Simulation summary

PET-OMat-S (machine-learned potential) predicts that Au10 Co1 Ni1 in #139 (remark: not the ground state) has a volume of 17 Å3/atom.

hybrid DFT (HSE06) gives N1 P1 Y10 in #10 a volume of 29 Å3/atom.

DFT (r2SCAN) predicts that Cd2 Pb2 Se1 Te3 in #156 has a volume of 39 Å3/atom.

optB88-vdW gives Ba4TeSe3 in R-3m a volume of 39 Å3/atom.

DFT (r2SCAN) predicts that Zn2GeTe4 in I-42m (+1.5% uniaxial strain along [100]) has a volume of 31 Å3/atom.

DFT (PBEsol) gives TaIr in Cmcm a volume of 16 Å3/atom. As measured, TaIr (Pmma) has a volume of 15.47 Å³/atom (diffraction).

DFT (r2SCAN) gives Ba2 In3 Mg1 in #8 (at 2 GPa) a volume of 31 Å3/atom.

hybrid DFT (HSE06) gives L21 ScPd2In a volume of 18 Å3/atom.

DFT (PBEsol) gives Pt3CuAl2 in P3m1 (+3.6% biaxial strain in the (0001) plane) a volume of 15 Å3/atom.

SevenNet-l3i5+D3(BJ) (machine-learned potential) gives F1 Ir1 S1 in #156 (at 6 GPa) a volume of 15 Å3/atom.

r2SCAN+rVV10 gives Nb1 Si1 Ta2 in #40 (+1% biaxial strain in the (010) plane) a volume of 17 Å3/atom.

BEEF-vdW predicts that La4Ti4SiGeO18 in Cm has a volume of 13 Å3/atom.

DFT (PBEsol) predicts that As4 Be1 Ge2 Mg1 in #121 has a volume of 22 Å3/atom.

OFR2 predicts that Co1 Zn1 Zr1 in #63 has a volume of 15 Å3/atom.

SevenNet-0 (machine-learned potential) predicts that Cu1 In1 Ni2 in #123 has a volume of 13 Å3/atom.

MACE-MPA-0 (machine-learned potential) predicts that Au1 Hf3 Ru2 in #123 has a volume of 18 Å3/atom.

DFT (r2SCAN) predicts that MgPt2In in I4/mmm (+3% biaxial strain in the (001) plane) has a volume of 17 Å3/atom.

PET-OMAD-S (machine-learned potential) predicts that Al2 Ge1 Se1 in #122 has a volume of 24 Å3/atom.

DFT (LDA) predicts that C2 Co1 N2 S2 in #12 (at 0.5 GPa) (remark: doubtful) has a volume of 13 Å3/atom. Experiment gives C2 Co1 N2 S2 (C2/m) at ambient pressure a volume of 16.72 Å³/atom (300 K, diffraction).

PET-MAD-S 1.6+D3(BJ) (machine-learned potential) predicts that Na3H2At in I4/mmm (-1% biaxial strain in the (001) plane) has a volume of 20 Å3/atom.

DFT (r2SCAN) predicts that Cd2 Hg2 S3 Te1 in #160 has a volume of 28 Å3/atom.

r2SCAN+D3(BJ)-ATM predicts that Ti5MoCN5 in P3m1 has a volume of 10 Å3/atom.

DFT (r2SCAN) gives Al2AsSb in P4/nmm a volume of 21 Å3/atom.

hybrid DFT (HSE06) gives SiGe in P-6m2 (at 3 GPa) a volume of 21 Å3/atom.

MACE-MPA-0 (machine-learned potential) predicts that ScPtAs in F-43m has a volume of 19 Å3/atom.

DFT (r2SCAN) predicts that Ca1 Cu1 La1 Pd1 in #38 has a volume of 25 Å3/atom.

BEEF-vdW gives HfZr2Se3Te3 in Cm a volume of 30 Å3/atom.

hybrid DFT (HSE06) predicts that Ge1 Sc3 Se2 in #71 has a volume of 21 Å3/atom.

PET-OMat-S (machine-learned potential) predicts that Pd3 S2 Sn2 in #166 has a volume of 20 Å3/atom.

r2SCAN+D3(BJ)-ATM predicts that Cs1 F1 H2 Sr1 in #123 (at 0.5 GPa) has a volume of 22 Å3/atom.

hybrid DFT (HSE06) predicts that Pb5 S3 Se2 in #166 (-4.5% uniaxial strain along [0001]) has a volume of 27 Å3/atom.

rigid-ion Morse (force field) gives Ba2SiGeO6 in P21 a volume of 17 Å3/atom.